Simulation summary

crystal & space group & method & remark & formation energy per atom [eV/atom] & experimental value \\
\hline
monoclinic Ga$_2$PtHf$_2$ & C2/m & SG4 & doubtful: it includes the strain energy of another functional's geometry & -0.76 & - \\
Au4In2Sb & R-3m & r²SCAN & - & -0.09 & - \\
tetragonal Ga$_3$In$_2$Sb$_5$ & I-4m2 & PET-MAD-S 1.6 (machine-learned potential) & - & -0.22 & - \\
tetragonal NiPt$_4$V$_5$ & P4/mmm & BEEF-vdW & doubtful: it includes the strain energy of another functional's geometry & -0.41 & - \\
Fe5Ag3PtNi & Pmm2 & HSE & doubtful: it includes the strain energy of another functional's geometry & 0.08 & - \\
InGa2PSb2 & Cm & HSE & - & -0.25 & - \\
BaTiO3 & C2/c & MACE-MPA-0 (machine-learned potential) & - & -3.19 & BaTiO3 (P4mm): formation enthalpy -1660 kJ/mol (298 K, Barin's thermochemical tables) \\
monoclinic Ga$_2$Ag$_3$Sr & C2/m & HSE & doubtful: it includes the strain energy of another functional's geometry & -0.22 & - \\
Al3GaP2As2 & P-1 & PET-OMAD-S (machine-learned potential) & - & -0.23 & - \\
cubic AlCuNiTi & F-43m & r²SCAN & - & -0.51 & - \\
monoclinic Hg$_4$Cd$_4$Se$_2$TeS$_5$ & Cm & r²SCAN & - & -0.47 & - \\
Hg3Mg2S4Se & Imm2 & r²SCAN & - & -0.64 & - \\
CrB-type YSi & Cmcm & r²SCAN & - & -0.92 & formation enthalpy -135 kJ/mol (298 K) \\
rhombohedral CuCo$_4$ & R-3m & r²SCAN & - & 0.03 & - \\
monoclinic Bi$_2$Mg & C2/m & r²SCAN & - & -0.04 & - \\
AgCuIn2Bi2 & F222 & HSE & doubtful: it includes the strain energy of another functional's geometry & 0.06 & - \\